DFT results

Compound & Space group & System & experiment & Method & Remark & Result \\
\hline
Hf2TiS5Se & - & Sb substituting for Hf (next to 6 S) in a sheet, 25% Sb & - & TASK & doubtful & total magnetization of the cell 0.333 μB; maximum local spin moment 0.078 μB \\
scheelite-type scandium vanadate & I4$_1$/a, #88 & palladium incorporated on the vanadium sublattice, 1 out of 4 & - & HSE06 & doubtful: it includes the strain energy of another functional's geometry & substitutional energy 10.4 eV \\
α-Si3N4 & P31c & Mg substituting for Si (site 1 of 2), 1 in 12 & - & r²SCAN & - & total magnetization of the cell 2 μB; maximum local spin moment 0.460 μB \\
B2 IrAl & Pm-3m & - & - & MS0 & - & average DOS within approximately ±0.4 eV of the Fermi level 0.342 states/eV per atom \\
Cu4SnSb & F-43m & neutral Sn-on-Sb antisite, 24-atom cell & - & TPSS & - & average DOS within approximately ±0.4 eV of the Fermi level 0.322 states/eV per atom \\
(100) double perovskite strontium copper tungstate surface & - & 10.7 Å thin film & - & PBEsol & - & electron work function 5.4 eV \\
pyrochlore-type lanthanum zirconate & - & europium incorporated on the lanthanum sublattice, 1 out of 8 & - & DD-r2SCANH & doubtful & theoretical largest spacing between adjacent energy levels near the Fermi level 4.138 eV \\
Hf$_2$PtS$_3$Se$_3$ & - & bismuth incorporated on the selenium sublattice (site 1 of 3) in a sheet, 1 out of 9 & - & LDA & - & theoretical energy separation between the highest filled and lowest empty states 0.000 eV \\
MgAg6Al & P4/mmm & - & - & HSE06 & - & average DOS within approximately ±0.4 eV of the Fermi level 0.243 states/eV per atom \\
(100) CaTi$_2$Ir$_2$ surface & I4/mmm, #139 & 6.3 Å thin film & - & r²SCAN & - & electron work function 3.8 eV \\
9R-barium ruthenate & R$\bar{3}$m, #166 & bismuth incorporated on the ruthenium sublattice (site 1 of 2), 1 out of 6 & - & r2SCAN+SOC & - & average DOS within approximately ±0.4 eV of the Fermi level 0.548 states/eV per atom \\
(11$\bar{2}$0) CrCdO$_6$I surface & P312, #149 & 10.2 Å thin film & - & PBEsol & not the ground state; doubtful: two programs disagree under PBEsol & maximum local spin moment 2.154 μB \\
Mg$_3$ZrAu$_2$ & Pmc2$_1$, #26 & - & - & HISS & - & average DOS within approximately ±0.4 eV of the Fermi level 0.402 states/eV per atom \\
(11$\bar{2}$0) YZnAsO surface & R$\bar{3}$m, #166 & 5.9 Å thin film & bulk YZnAsO (P4/nmm): band gap = 1.9 eV (optical) & HSE06 & - & theoretical band-gap energy 1.8 eV \\
(100) SrMgZnGa$_2$ surface & I$\bar{4}$m2, #119 & 8.7 Å thin film & - & r²SCAN & - & surface energy γ 1.0 J/m² \\
europium(III) fluoride & Pnma, #62 & - & - & HSE06 & - & theoretical band-gap energy 5.0 eV \\